Simulation summary

r2SCAN predicts that MgPdIn in Pnma has a n(Pd 4d) per atom summed over filled states of 9.5, an occupied Pd 4d band centre relative to E_F of -3.30 eV, a n(In 5s) per atom summed over filled states of 1.3, an occupied In 5s band centre relative to E_F of -5.85 eV, a n(In 5p) per atom summed over filled states of 2.6 and an occupied In 5p band centre relative to E_F of -2.97 eV.

r2SCAN gives K2TiF8 in C2/m a hole mass along the b-axis of 7.2 m_e and a hole eff. mass (8° from a) of 7.3 m_e.

r2SCAN gives Sr₈Pd₃Ag₂ in Cmmm a main component V_zz of the EFG tensor at Ag of -1.47 ×10²¹ V/m² and an EFG asymmetry (Ag) of 0.22.

r2SCAN gives NaCl-type TbN an incompressibility of 171 GPa. As measured, it has a bulk modulus of 176 GPa (high-pressure X-ray powder diffraction to 43 GPa).

r2SCAN gives Mn₂TiSi in P4/mmm a local magnetic moment on Mn of 2.14 μ_B, a local magnetic moment on Ti of -0.77 μ_B and a local magnetic moment on Si of -0.10 μ_B.

r²SCAN+U predicts that ordered Ba₀.₅Sr₀.₅CoO₃ in P6̄m2 has a closest Co–O contact distance of 1.87 angstrom, a closest Ba–O contact distance of 2.78 angstrom and a closest Sr–O contact distance of 2.78 angstrom.

r2SCAN predicts that Li₃NpN₃ in Pm3̄m has a volume of 11.5 Å³/atom.

r2SCAN gives CrFeAl2 in Fm-3m a closest Cr–Al contact distance of 2.56 angstrom and a closest Fe–Al contact distance of 2.56 angstrom.

r2SCAN gives Ti₄FePt₅ in P4/mmm a magnitude of the Ti spin magnetic moment with spin-orbit coupling of 0.55 μ_B, a magnitude of the Fe spin magnetic moment with spin-orbit coupling of 3.00 μ_B and a total spin moment (SOC included) of 0.26 μB per formula unit.

r2SCAN predicts that Y₁₀PtAl₃ in P6₃/mmc has a closest Y–Pt contact distance of 2.82 angstrom and a closest Y–Al contact distance of 3.09 angstrom.

HSE06 predicts that Rb2VTeSe2 in C2/m has a computed electronic band gap of 1.89 eV.

r2SCAN predicts that RuAg₂Zn₅ in I4/mmm has an unscreened plasma frequency of 4.71 eV, an rms electron group velocity at E_F of 6.09 ×10⁵ m/s, a ρ_0 × λ of 15.1 ×10⁻¹⁶ Ω m², a ħω_p,min of 4.07 eV, a largest principal value of ω_p of 5.00 eV and a ρλ along the most favorable axis of 13.7 ×10⁻¹⁶ Ω m².